Ni3Nb (I4/mmm), in the unit cell of NbGa3
functional: WC
density of states within about 0.2 eV of the Fermi level: 0.657 states/eV per atom
mean Fermi velocity: 3.090 10⁵ m/s
largest spin moment on one atom: 0.000 μB

Ru2NbAl (P4/mmm)
functional: PBE+SOC
density of states within about 0.2 eV of the Fermi level: 0.307 states/eV per atom
mean Fermi velocity: 4.428 10⁵ m/s

Ag3Ta (Pm-3m)
functional: optB86b-vdW
density of states within about 0.2 eV of the Fermi level: 1.830 states/eV per atom
mean Fermi velocity: 2.182 10⁵ m/s

rock-salt TiC (Fm-3m)
functional: r²SCAN
density of states within about 0.2 eV of the Fermi level: 0.128 states/eV per atom
shear modulus (Hill average): 193.8 GPa
Young's modulus (Hill average): 466.8 GPa
elastic constant C11: 531.8 GPa
elastic constant C12: 128.2 GPa
elastic constant C44: 188.7 GPa
experiment: shear modulus 186 GPa (single crystal, 298 K, carbon-deficient, C/Ti 0.91), Young's modulus 451 GPa (fcc), C11 514.5 GPa, C12 113 GPa, C44 175 GPa (NaCl structure)

Ge
functional: WC
density of states within about 0.2 eV of the Fermi level: 0.020 states/eV per atom

LuAuGe (P63mc), +1.5% biaxial strain in the (0001) plane
functional: PBEsol
remark: doubtful
density of states within about 0.2 eV of the Fermi level: 0.156 states/eV per atom

hexagonal NbB2, (11-20) plane strained biaxially by +1%
functional: PBE+SOC
density of states within about 0.2 eV of the Fermi level: 0.354 states/eV per atom
mean Fermi velocity: 8.016 10⁵ m/s

SnPdAuGa (P3m1)
functional: PBE
density of states within about 0.2 eV of the Fermi level: 0.419 states/eV per atom
mean Fermi velocity: 8.954 10⁵ m/s